Computed values

rSCAN predicts that CsRbSnBr3I3 (C2) has an electron effective mass m* of 0.39 m₀.
DFT-PBEsol gives monoclinic ordered Hf0.25Zr0.25Ti0.5O2 (Pm) (-1% uniaxial strain along [001]) an electron effective mass m* of 0.97 m₀.
DFT-PBEsol predicts that monoclinic ordered Zn0.5Cd0.5In2Se4 (C2) (+1% uniaxial strain along [001]) has an electron effective mass m* of 0.10 m₀.
DFT-PBEsol predicts that tetragonal Ca2TiSnO6 (P4/mmm) (at 9 GPa) has an electron effective mass m* of 0.61 m₀.
DFT (LDA) predicts that orthorhombic ordered AlP0.25As0.75 (Amm2) has an electron effective mass m* of 0.30 m₀.
DFT-r2SCAN predicts that hexagonal ordered In0.5Ga0.5S (P-6m2) has an electron effective mass m* of 0.19 m₀.
In experiments on unstrained ZnS (F-43m), the electron mass is 0.2 m_e (infrared cyclotron resonance in pulsed fields). RPBE+D3 gives 8H-zinc sulfide (-0.5% biaxial strain in the (10-10) plane) an electron effective mass m* of 0.18 m₀.
WC gives monoclinic SnSi2O6 (C2) (at 6 GPa) an electron effective mass m* of 0.47 m₀.
WC predicts that AlGa3P4 (P-43m) (+2.4% biaxial strain in the (001) plane, other dimensions held) (remark: doubtful) has an electron effective mass m* of 0.31 m₀.
revPBE predicts that rhombohedral zinc silicon nitride (R3m) has an electron effective mass m* of 0.19 m₀.
DFT-PBEsol gives orthorhombic Al3B3N5P (Amm2) an electron effective mass m* of 0.43 m₀.
revPBE+D3(BJ) predicts that trigonal CdPbSeTe (P3m1) has an electron effective mass m* of 0.35 m₀.
DFT-PBEsol gives tetragonal SnMgS2 (P4mm) an electron effective mass m* of 0.35 m₀.
DFT-r2SCAN gives monoclinic In2GeSiO7 (Cm) (+2% biaxial strain in the (010) plane) an electron effective mass m* of 0.31 m₀.
DFT (LDA) predicts that rhombohedral ordered AlIn0.5Ga0.5S3 (R3) has an electron effective mass m* of 0.16 m₀.
DFT-PBE predicts that trigonal ordered ZnSe0.5Te0.5 (P3m1) has an electron effective mass m* of 0.10 m₀.
TPSS predicts that clinopyroxene magnesium metagermanate (C2/c) (at 4.5 GPa) has an electron effective mass m* of 0.34 m₀.
DFT-PBE predicts that cubic ordered Cd2Sn0.5Si0.5O4 (F-43m) has an electron effective mass m* of 0.18 m₀.
GLLB-SC predicts that tetragonal Hf2TiO6 (I4/mmm) (at 4 GPa) has an electron effective mass m* of 2.31 m₀.
DFT-PBEsol gives cubic cesium lead fluoride (Pm-3m) (on the lattice of CsCaF3) an electron effective mass m* of 0.30 m₀.
optB88-vdW predicts that orthorhombic GeTi2O6 (C222) (remark: doubtful) has an electron effective mass m* of 1.56 m₀.
PBEsol+D3 predicts that matlockite-type BaFI has an electron effective mass m* of 0.44 m₀.
DFT-PBEsol gives orthorhombic Pb3ZrTi2O9 (Pmm2) (+2% biaxial strain in the (001) plane, other dimensions held) (remark: doubtful) an electron effective mass m* of 1.14 m₀.
DFT (LDA) gives hexagonal In2PI (P-6m2) (remark: doubtful) an electron effective mass m* of 1.37 m₀.